Simulation summary

When YRu3Si2 (P6/mmm) (-3% biaxial strain in the (0001) plane) is calculated with PET-OMAD-S (machine-learned potential), the energy relative to the unstrained cell is 19.77 meV/atom and the mean in-plane stress, positive in tension is -7.320 GPa.
We ran GGA-PBE on wurtzite aluminum nitride (P6₃mc) (biaxial ε∥ = +2%, (0001) plane) and found that its lattice constant a is 3.195 Å, its lattice constant c is 4.967 Å, its density is 3.101 g/cm³, its mean distance to the nearest neighbour is 1.921 Å, its shortest distance from N to its first shell of neighbours is 1.921 Å and its longest distance from N to its first shell of neighbours is 1.928 Å. In the lab, unstrained AlN (P63mc) shows a density of 3.3 g/cm³ (ceramic, 99% purity). In the lab, unstrained AlN (wurtzite, P63mc) shows a = 3.111, c = 4.979 Å.
We ran GGA-PBEsol on AuSbBr4 (P2/m) (at 1 GPa) and found that its calculated band gap is 0.59 eV.
We ran AM05 on NbP (niobium phosphide) (I4₁md) (biaxial ε∥ = +1.5%, (110) plane) and found that its calculated band gap is 0.00 eV. In experiments on unstrained NbP (I41md), the band gap is 0 eV (a metal, no gap).